Calculated properties

Calculations on a N atom occupying a S lattice site (site 2 of 3) in ordered Cd0.5Zn0.5S0.75Se0.25 (P3m1, No. 156) (1-in-12 replacement) with GGA-PBE yield a unit-cell parameter a of 3.978 Å, a c-axis lattice parameter of 13.46 Å, a mean dopant–neighbour distance over the 4 closest atoms of 2.054 Å and a per-atom volume change ΔV/V0 of -3.310 %.
Calculations on Na4ZrSnSe6 (P1, No. 1) with GGA-PBE (remark: doubtful: it includes the strain energy of another functional's geometry) yield an energy relative to the composition-weighted average of Na2SnSe3 and Na2ZrSe3 in their P-1 forms of 8.297 meV/atom.
With GGA-PBE, we obtain for the (110) surface of chalcopyrite CuGaSe2 (I-42d) (3.9 Å film) a theoretical minimum vertical band gap of 1.956 eV. Experiment gives bulk CuGaSe2 (I-42d) a band gap of 1.7 eV (experimental value quoted from Samanta).
With GGA-PBE, we obtain for the (110) facet of osbornite (titanium nitride) (film thickness 7.5 Å) a surface energy γ of 2.7 J/m².
With DFT-LDA, we obtain for a neutral O vacancy (site 1 of 4) in GeSiO4 (Pc) (24-atom cell) an average outward displacement of the defect's nearest neighbors of -0.265 Å and a max. displacement of host atoms of 0.709 Å.
With GGA-PBE, we obtain for the (11-20) facet of ordered Cd0.5Zn0.5S0.5Se0.5 (P3m1, No. 156) (film thickness 6.1 Å) an E_vac − E_CBM of 3.9 eV.
Calculations on PbHgSe2 (R3m, No. 160) with PBEsol+D3 yield a hole effective mass (harmonic mean over directions) of 0.981 m_e.
With PBE0@PBE, we obtain for the (0001) facet of alpha-gallium oxide (film thickness 9.1 Å) an IP of 8.6 eV.
Calculations on neutral Ga on the In site (site 2 of 2) in ordered In0.4Ga0.2Al0.4As (Cm, No. 8) (supercell of 30 atoms) with HSE06@PBE yield a theoretical largest Eg near the Fermi energy of 0.927 eV and a theoretical ε(lowest unoccupied) − ε(highest occupied) of 0.927 eV.
With GGA-PBE, we obtain for a Sb atom occupying a S lattice site in a sheet of hafnium disulfide (doped with 7.14% antimony) an out-of-plane distance between the outermost atoms of 3.494 Å, a mean dopant–neighbour distance over the 3 closest atoms of 2.992 Å and an areal strain based on area per atom of 0.053 %.
Calculations on the (001) facet of 3C-silver (film thickness 16.2 Å) with SCC-DFTB (tight binding) yield a mean density of states in a window of roughly ±0.2 eV centred on EF of 0.332 states/eV per atom.
With DFT-LDA, we obtain for As substituting for P in LaFe4P12 (Im-3) (1 in 24) (remark: doubtful: it includes the strain energy of another functional's geometry) an energy of substitution of 0.6 eV.
With GGA-PBEsol, we obtain for a Sn atom occupying a Sb lattice site in In3As2Sb (I-4m2, No. 119) (1-in-5 replacement) (remark: doubtful) a net μ_spin per cell of 0.479 μB and a largest local magnetic moment (spin contribution) of 0.071 μB.
Calculations on the (11-20) facet of ordered Zr0.5Ti0.5Ge (P-6m2, No. 187) (film thickness 7.9 Å) with GGA-PBE yield a surface energy γ of 1.8 J/m².
With PBE+rVV10L, we obtain for In2SbBi (R3m, No. 160) a theoretical band gap of 0.0 eV.
Calculations on the (100) facet of TiTaGe2Si2 (C2, No. 5) (film thickness 6.5 Å) with GGA-PBE yield a mean nearest-neighbor separation of 2.596 Å, a film thickness (nucleus to nucleus) of 4.571 Å and a closest atom–atom distance of 2.521 Å.
Calculations on RuCoAl (I4mm, No. 107) with MACE-MPA-0 (machine-learned potential) (remark: without LO-TO splitting) yield a top zone-centre optical mode of 240 cm-1.
With DFT-LDA, we obtain for Cs2MnS2 (Ibam) a largest local magnetic moment (spin contribution) of 4.572 μB.
Calculations on the (110) facet of face-centered cubic gold (film thickness 13.0 Å) with PBEsol+D3(BJ) (remark: doubtful: it includes the strain energy of another functional's geometry) yield a surface energy γ of 2.0 J/m². Experimentally, Au (fcc, Fm-3m) has a mean surface energy of 1.4 J/m² (solid surface tension).
With PBE+D3, we obtain for MgCdCl4 (C2/m) (remark: doubtful: it includes the strain energy of another functional's geometry) a ΔHf of -1.6 eV atom⁻¹.
With GGA-PBEsol, we obtain for the (0001) facet of C40 chromium disilicide (film thickness 10.5 Å) a surface energy γ of 2.2 J/m².
With GGA-PBE, we obtain for ordered In0.5Al0.5P (Cm, No. 8) a relative permittivity εr (electronic contribution, averaged over directions) of 9.408 and an orientationally averaged refractive index in the long-wavelength limit of 3.067. As measured, In0.5Al0.5P (alloy, F-43m) has a refractive index of 2.9251 (film, at 1735.21 nm, spectroscopic ellipsometry at 1.735 µm).
With SevenNet-0+D3(BJ) (machine-learned potential), we obtain for Sn5ZnO6 (Pmm2, No. 25) a ΔHf of -1.3 eV atom⁻¹.
Calculations on the (110) facet of PtSn4-type IrSn4 (film thickness 5.6 Å) with GGA-PBE yield a mean nearest-neighbor separation of 2.668 Å, a film thickness (nucleus to nucleus) of 3.683 Å and a closest atom–atom distance of 2.611 Å.